Task: estimate the PBE+U result for ZnMnTe3O8 (space group C2).
Answer: volume 16.0 Å³ per atom

Task: estimate the vdW-DF-cx result for TaGe (space group P6_3/mmc) (pressure: 4 GPa, input prototype: NiAs).
Answer: volume 16.2 Å³ per atom

Task: estimate the EAM (force field) result for Cu3Au5 (space group I4/mmm).
Answer: volume 14.6 Å³ per atom

Measurements on InS (Pnnm) find a volume of 23.29 Å³/atom (diffraction).
Q: What does PET-MAD-S 1.6 (machine-learned potential) give for orthorhombic InS (space group Pnnm) (remark: doubtful: it relaxed to a cell whose proportions differ from the given one's by over 8%)?
A: The volume is 24.7 Å³ per atom.

Experiment gives InN (P63mc) a volume of 15.39 Å³/atom (diffraction).
Q: What does r2SCAN give for indium nitride (InN) (space group F-43m)?
A: The volume is 15.6 Å³ per atom.

Q: What does PET-OMAD-S (machine-learned potential) give for SrIn2 (space group P63/mmc)?
A: The volume is 28.7 Å³ per atom.

Task: estimate the PBE result for IrNiSi2 (space group Pmn21).
Answer: volume 13.6 Å³ per atom

Experiment gives unstrained ScAlO3 (Pnma) a volume of 9.30 Å³/atom (293 K, diffraction).
Task: estimate the PET-MAD-S 1.6 (machine-learned potential) result for scandium aluminate (ScAlO3) (space group R3c) ((0001) in-plane biaxial strain of +1.6%).
Answer: volume 10.0 Å³ per atom

Q: What does MACE-MPA-0+D3(BJ) (machine-learned potential) give for SnHfSSe3 (space group P3m1) ((0001) in-plane biaxial strain of +1%)?
A: The volume is 25.1 Å³ per atom.

Q: What does PBE+D3(BJ) give for MoNbS4 (space group P-6m2)?
A: The volume is 17.9 Å³ per atom.

Q: What does SevenNet-0 (machine-learned potential) give for Sn2Cu5Pd (space group Pm) ([100] axis strained uniaxially by +1%)?
A: The volume is 14.8 Å³ per atom.

Experimentally, KZnF3 (Pm-3m) has a volume of 13.29 Å³/atom (diffraction).
Task: estimate the RPBE result for potassium zinc fluoride fluoroperovskite.
Answer: volume 14.9 Å³ per atom

As measured, unstrained Cu3Pd (Pm-3m) has a volume of 12.56 Å³/atom (diffraction).
Task: estimate the PBEsol result for Cu3Au-type Cu3Pd ((001) in-plane biaxial strain of +1%).
Answer: volume 12.3 Å³ per atom

Q: What does r2SCAN give for alpha-sodium aluminate ([1-100] axis strained uniaxially by +1%)?
A: The volume is 9.4 Å³ per atom.

In experiments on BiFeO3 (R3c) at ambient pressure, the volume is 12.46 Å³/atom (298 K, diffraction).
Q: What does PBE give for rhombohedral bismuth ferrite (P = 7.5 GPa)?
A: The volume is 12.0 Å³ per atom.

Q: What does PET-MAD-S 1.6 (machine-learned potential) give for TiZr2HfO8 (space group Pm)?
A: The volume is 19.7 Å³ per atom.

In the lab, unstrained ZrN (Fm-3m) shows a volume of 11.99 Å³/atom (diffraction).
Q: What does rSCAN give for zirconium nitride (ZrN) (space group P6_3/mmc) ([11-20] axis strained uniaxially by +1.5%)?
A: The volume is 12.1 Å³ per atom.

In the lab, Ga3Sc (Pm-3m) shows a volume of 17.17 Å³/atom (diffraction).
Task: estimate the r2SCAN result for AuCu3-type Ga3Sc.
Answer: volume 17.0 Å³ per atom

Q: What does PBE give for ordered Ba0.5Sr0.5O (space group R-3m) ((0001) in-plane biaxial strain of -3%)?
A: The volume is 19.0 Å³ per atom.

Task: estimate the MACE-MPA-0 (machine-learned potential) result for GaNi4CuSe8 (space group F-43m) ((110) in-plane biaxial strain of -0.75%).
Answer: volume 19.1 Å³ per atom

As measured, Ag3Sb (Pmm2) has a volume of 18.69 Å³/atom (diffraction).
Task: estimate the r2SCAN+rVV10 result for dyscrasite (Ag3Sb) (space group Pmm2).
Answer: volume 19.4 Å³ per atom

Q: What does PBEsol give for CoNiCu2 (space group Imm2)?
A: The volume is 10.9 Å³ per atom.

Q: What does PET-MAD-S 1.6 (machine-learned potential) give for ZrHf4CN4 (space group R3m) ((0001) in-plane biaxial strain of -1%)?
A: The volume is 11.8 Å³ per atom.

Q: What does PET-OMat-S (machine-learned potential) give for AuIn3 (space group C2/m) (remark: doubtful)?
A: The volume is 25.7 Å³ per atom.

Q: What does PBEsol give for L11 PtPd (space group R-3m)?
A: The volume is 14.7 Å³ per atom.

Experimentally, unstrained ZnS (P63mc) has a volume of 19.81 Å³/atom (diffraction).
Task: estimate the Stillinger-Weber (force field) result for 2H-zinc sulphide ((0001) in-plane biaxial strain of +1%).
Answer: volume 19.9 Å³ per atom

Task: estimate the PBEsol result for Zn2PdTi (space group Fm-3m).
Answer: volume 14.1 Å³ per atom

Q: What does PBE give for LaMoN3 (space group P4mm)?
A: The volume is 14.0 Å³ per atom.

Task: estimate the LDA result for Na6CTe (space group P-6m2).
Answer: volume 23.4 Å³ per atom

Q: What does PET-OMat-S+D3(BJ) (machine-learned potential) give for GaB2As3 (space group P3m1)?
A: The volume is 16.4 Å³ per atom.

Q: What does PBE give for ZrHf3Si4S4 (space group I4mm)?
A: The volume is 16.9 Å³ per atom.

Task: estimate the PBEsol result for CdSnO3 (space group C2/m).
Answer: volume 13.7 Å³ per atom